According to PBE+D3(BJ), Re$_3$WS$_6$Se$_2$ in #156 has a volume of 18 Å³/atom.
According to rev-vdW-DF2, MnNiCl$_2$I$_2$ in #8 has a volume of 26 Å³/atom.
At the SevenNet-0 (machine-learned potential) level, Li2ScInO4 in I-4m2 shows a volume of 11 Å³/atom.
At the DFT-PBEsol level, CoPtGeSi in P21 shows a volume of 14 Å³/atom.
At the SevenNet-0 (machine-learned potential) level, ordered Si$_{0.25}$Ge$_{0.75}$O$_2$ in #71 shows a volume of 9 Å³/atom.
At the PBEsol+D3(BJ) level, AlBNAs in #187 shows a volume of 15 Å³/atom.
According to DFT-PBE, TiGeSi in #15 has a volume of 15 Å³/atom.
According to DFT-PBEsol, BaCa$_2$S$_3$ in #164 has a volume of 25 Å³/atom.
According to RPBE, Ge has a volume of 25 Å³/atom. In the lab, Ge (Fd-3m) shows a volume of 22.63 Å³/atom (298 K, diffraction).
At the SevenNet-l3i5 (machine-learned potential) level, TiO2 in Pnma shows a volume of 17 Å³/atom. As measured, TiO2 (P42/mnm) has a volume of 10.41 Å³/atom (diffraction).
According to MACE-MPA-0 (machine-learned potential), BaLa$_2$ZrO$_6$ in #14 has a volume of 17 Å³/atom.
According to DFT-r2SCAN, ordered Si$_2$Sn$_{0.5}$Ge$_{0.5}$C in #6 has a volume of 17 Å³/atom.
According to MACE-MPA-0 (machine-learned potential), ordered Sc$_{0.5}$Al$_{0.5}$N in #156 has a volume of 12 Å³/atom.
At the rigid-ion Morse (force field) level, ordered Mg$_{0.5}$Zn$_{0.5}$Sn$_{0.75}$Ge$_{0.25}$O$_3$ in #146 shows a volume of 11 Å³/atom.
According to PBE+D3(BJ), S in C2 has a volume of 24 Å³/atom. As measured, S (Fddd) has a volume of 25.32 Å³/atom (diffraction).
At the SevenNet-l3i5 (machine-learned potential) level, Y$_2$InCu in #123 shows a volume of 24 Å³/atom.
At the DFT-PBEsol level, ordered In$_{0.6}$Al$_{0.4}$As in #44 shows a volume of 26 Å³/atom.
According to rigid-ion Morse (force field), ordered Si$_{0.5}$Ge$_{0.5}$O$_2$ in #119 has a volume of 19 Å³/atom.
According to PET-MAD-S 1.6 (machine-learned potential), RhWO$_2$S$_2$ in #65 has a volume of 14 Å³/atom.
At the MACE-MPA-0 (machine-learned potential) level, Be3La2As4 in P-6m2 shows a volume of 24 Å³/atom.
At the AM05 level, ZnSe shows a volume of 23 Å³/atom. As measured, ZnSe (F-43m) has a volume of 22.55 Å³/atom (diffraction).
At the PET-OMat-S (machine-learned potential) level, Ta$_2$WPtSi$_3$Ge in #6 shows a volume of 15 Å³/atom.
According to r²SCAN+D4, Cd$_6$Te$_5$Se in #157 has a volume of 34 Å³/atom.
At the DFT-r2SCAN level, SnPbGe$_2$Si$_2$ in #8 shows a volume of 26 Å³/atom.
At the DFT-PBEsol level, zinc-blende InP in F-43m shows a volume of 25 Å³/atom. When it is measured, the volume is 25.27 Å³/atom (diffraction).
At the PET-OMat-S (machine-learned potential) level, TiTaV$_2$O$_8$ in #10 shows a volume of 11 Å³/atom.
According to AM05, HgInGaTe$_4$ in #82 has a volume of 33 Å³/atom.
According to MACE-MPA-0 (machine-learned potential), CoRu3Si8 in Pm-3m has a volume of 15 Å³/atom.
At the rVV10 level, GeSb$_2$SeTe$_3$ in #160 shows a volume of 31 Å³/atom.
At the DFT-PBE level, CsAuIBr$_2$ in #69 shows a volume of 40 Å³/atom.
At the SevenNet-l3i5 (machine-learned potential) level, Co$_3$Cu$_2$ in #12 shows a volume of 11 Å³/atom.
At the DFT-PBE level, ordered Ge$_{0.25}$Sn$_{0.25}$Si$_{0.5}$O$_2$ in #143 shows a volume of 19 Å³/atom.